We ran SevenNet-l3i5 (machine-learned potential) on orthorhombic AuTe2I in Pmma (ε_biax = -2% in the (001) plane) and found that its total energy per atom referenced to zero strain is 2.180 meV per atom and its ⟨σ∥⟩ (tension positive) is -0.525 GPa. We ran optB88-vdW on Al4PN3 in Cm and found that its volume per atom is 13 Å³ per atom. We ran WC on cubic Ca3AsI3 in Pm-3m and found that its conduction-band effective mass is 0.33 m_0. When cubic SrTiO3 ((001)-plane biaxial strain: +1.5%, cell clamped out of plane) is calculated with PET-MAD-S 1.6 (machine-learned potential), the total energy per atom referenced to zero strain is 6.810 meV per atom and the ⟨σ∥⟩ (tension positive) is 5.884 GPa. When NbS2Cl2 in C2/m (-2.4% uniaxial strain along [100]) is calculated with r2SCAN+D3(BJ), the volume per atom is 21 Å³ per atom. Experimentally, unstrained NbS2Cl2 (C2/m) has a volume of 21.75 Å³/atom (diffraction). When orthorhombic ordered AlAs0.5Sb0.5 in Pmn21 is calculated with LDA, the formation energy per atom is -0.3 eV per atom. We ran GW (G0W0 from PBE) on monoclinic ZrSn2SiO8 in C2/m and found that its calculated Eg (direct) is 3.724 eV. When monoclinic tungsten hafnium silicide W2HfSi6 in C2/m is calculated with PBE, the formation energy per atom is -0.3 eV per atom. We ran r2SCAN+rVV10 on calcite-type GaBO3 and found that its isotropic shear modulus μ (Hill approximation) is 119.9 GPa, its Young's modulus (Voigt–Reuss–Hill average) is 304.4 GPa, its second-order elastic constant C11 is 467.4 GPa, its second-order elastic constant C12 is 169.2 GPa and its second-order elastic constant C13 is 117.4 GPa. When rock-salt GaN in Fm-3m is calculated with MACE-MPA-0 (machine-learned potential), the bulk modulus B is 202 GPa. In the lab, GaN (Fm-3m) shows a bulk modulus of 208 GPa (NaCl type, bulk material, high-pressure phase, high-pressure X-ray diffraction). When trigonal strontium cadmium silicide SrCd2Si2 in P-3m1 (using the SrAl2Si2 cell parameters) is calculated with PW91, the N(E) within ~0.2 eV of EF is 0.606 states/eV per atom. We ran LDA on tetragonal cesium nitride CsN3 in P4/mmm (remark: without LO-TO splitting) and found that its highest phonon wavenumber at q = 0 (without LO–TO splitting) is 2152 cm-1. In experiments on CsN3 (I4/mcm), the highest zone-centre phonon is 2022 cm⁻¹ (azide antisymmetric stretch (nu3), infrared active). We ran r2SCAN+D3(BJ) on trigonal Se in P3221 (remark: doubtful) and found that its hole eff. mass (directional harmonic avg.) is 1.549 m_0. Measurements on Se (trigonal, P3121) find a hole mass of 1.4 m_e (density-of-states). We ran SevenNet-0 (machine-learned potential) on EuCa in P4/mmm (remark: not the ground state) and found that its second-order elastic constant C44 is 10.12 GPa, its Poisson's ratio (Hill) is 0.311, its longitudinal wave velocity of the polycrystalline aggregate is 2.639 km s⁻¹, its transverse sound velocity vt of the polycrystalline aggregate is 1.383 km s⁻¹ and its ΘD (elastic) is 131.3 K. When hexagonal MoNbS2Se2 in P-6m2 is calculated with LDA, the D(EF) is 0.472 states/eV per atom. We ran PBEsol on cubic intermetallic V6FePt in Pm-3 and found that its formation energy per atom is -0.3 eV per atom.